DFT results

Crystal  Symmetry  Case  experiment  Method  Remark  Result
AlGa2N3  Imm2, no. 44  -  AlGa2N3 (alloy, P63mc): band gap = 4.09 eV (film, photoluminescence peak)  DFT-HSE06  -  calculated direct band gap 3.755 eV
TaGeSi  Pmc21  -  TaGeSi (phase not stated): band gap = 0 eV (metallic, no gap)  DFT-PBE  -  calculated band-gap energy 0.00 eV
HfTaSe4  -  two-dimensional structure, biaxially strained in plane by +2%  -  PET-OMat-S (machine-learned potential)  -  E_strain 7.536 meV atom⁻¹; average in-plane stress (tensile positive) 1.522 N/m
Sn2AsI  R-3m, no. 166  at 3 GPa  -  PET-OMat-S (machine-learned potential)  -  mean atomic volume 29.4 Å3/atom
Rb2TlBiCl6  Fm-3m  -  -  DFT-PBEsol  -  calculated direct band gap 1.730 eV
ordered SnS0.5Se0.5  -  two-dimensional structure  -  DFT-r2SCAN  doubtful: it relaxed to a cell whose proportions differ from the given one's by over 8%  conduction band minimum below the vacuum level 3.23 eV
ZrW5N6  P-31m, no. 162  -  -  rev-vdW-DF2  -  density of states within about 0.4 eV of the Fermi energy 0.434 states/eV per atom
Sn6PbSi3  Cm, no. 8  uniaxial strain ∥ [100]: -1.5%  -  SevenNet-l3i5 (machine-learned potential)  -  E_strain 1.029 meV atom⁻¹; uniaxial stress (tension positive) -0.689 GPa